D019 Ti3In [P63/mmc]
functional: HSE06 hybrid DFT
density of states within about 0.4 eV of the Fermi level: 0.685 states/eV per atom

strontium platinum gold silicide Sr2Pt3AuSi4 [P-4m2], Li at the Au position, 1-in-4 replacement
functional: HSE06 hybrid DFT
substitution energy: -0.03 eV

Ir-Pd-Ni compound Ir2PdNi [R-3m], (11-20) surface plane, t_film = 5.4 Å
functional: MACE-MPA-0 (machine-learned potential)
surface energy: 2.31 J/m²

Y2RhSi2 [P4/mbm]
functional: DFT (PBEsol)
energy of formation: -1.00 eV per atom

In2SbBi [P-4m2], Al at the In position, 1-in-16 replacement
functional: BEEF-vdW
remark: doubtful: it includes the strain energy of another functional's geometry
substitution energy: 0.07 eV

A15 Cr3Pt, Sn at the Pt position, 1-in-8 replacement
functional: rev-vdW-DF2
remark: doubtful: it includes the strain energy of another functional's geometry
substitution energy: 1.70 eV

LiSr2Fe2N3 [C2/c], neutral Fe-on-Sr antisite, 32-atom cell
functional: r2SCAN meta-GGA
density of states within about 0.4 eV of the Fermi level: 0.149 states/eV per atom
spin polarisation near the Fermi level: -20.84 %
net spin moment of the cell: 3.979 μB
largest spin moment on one atom: 3.048 μB

Co3PdNi3 [R3], neutral Pd vacancy, 28-atom cell
functional: PBEsol+DMFT
largest lasting moment of a d shell in the paramagnet: 1.330 μB
largest instantaneous moment of a d shell: 1.786 μB

strontium tin sulfide SrSnS2 [P21/m], (100) surface plane, t_film = 12.6 Å
functional: HISS
calculated band gap: 1.85 eV

Zr-Rh-In compound Zr2Rh2In [P4/mbm], (100) surface plane, t_film = 11.2 Å
functional: DFT (PBEsol)
density of states within about 0.2 eV of the Fermi level: 0.565 states/eV per atom

stannite Cu2ZnGeTe4, Co at the Cu position, 1-in-8 replacement
functional: DFT-LDA
remark: doubtful: the moment doesn't fit the electron count, so bands are partly filled on this k-mesh
net spin moment of the cell: 2.196 μB
largest spin moment on one atom: 1.809 μB

calcium hafnium sulfide [Pnma], (100) surface plane, t_film = 13.9 Å
functional: r2SCAN meta-GGA
ionization potential: 6.39 eV

SnZnSe2 [P63mc], sheet, 1 layer
functional: HSE06+D3(BJ)
remark: doubtful
ionization potential: 6.84 eV

Ag2BaFeV2O8 [P-3m1]
functional: PBEsol+DMFT
calculated band gap: 1.21 eV

hafnium niobium telluride HfNb2Te6 [C2/m], free-standing 2D crystal, 1-layer-thick film
functional: r2SCAN+D3(BJ)
energy of formation: -0.53 eV per atom

Ti-Co-Al compound TiCo2Al2 [R3m], (11-20) surface plane, t_film = 4.1 Å
functional: PBEsol+DMFT
remark: doubtful: the cells may differ in a second way, such as a distortion that only some of them made, so their differences needn't come from the stated change
largest lasting moment of a d shell in the paramagnet: 0.956 μB
mass enhancement of the quasiparticles: 2.450

cesium hexachloroselenate [Fm-3m], (110) surface plane, t_film = 10.9 Å
functional: HSE12s
ionization potential: 7.22 eV

scandium sulfide Sc2S [P63/mmc], (10-10) surface plane, t_film = 14.8 Å
functional: HSEsol
work function: 2.82 eV

Ru-Sn compound RuSn2 [I4/mcm]
functional: r2SCAN meta-GGA
lattice constant a: 6.379 Å
lattice constant c: 5.774 Å
expt.: a = 6.389, c = 5.693 Å (diffraction)

zirconium platinum silicide Zr4PtSi [P4/mcc], (101) surface plane, t_film = 4.2 Å
functional: HSE06 hybrid DFT
calculated band gap: 0.00 eV

rocksalt strontia [Fm-3m], Hf at the Sr position, 1-in-16 replacement
functional: DD-PBE0
remark: doubtful: the moment doesn't fit the electron count, so bands are partly filled on this k-mesh
calculated gap between filled and empty levels: 0.000 eV
net spin moment of the cell: 1 μB
largest spin moment on one atom: 0.053 μB

IGZO [R3m], Be at the Zn position, 1-in-7 replacement
functional: r2SCAN meta-GGA
substitution energy: -1.84 eV

Sc4IrCu2Zn [R-3m], neutral Sc vacancy (14-fold site), 32-atom cell, from the pure elements
functional: r2SCAN+SOC
remark: doubtful: it includes the strain energy of another functional's geometry
defect formation energy: 2.95 eV

hafnium vanadium antimonide Hf6VSb2 [P31m], neutral Hf vacancy defect (14-fold site), 27-atom supercell, referenced to the pure elements
functional: PET-MAD-S 1.6 (machine-learned potential)
defect formation energy: 1.24 eV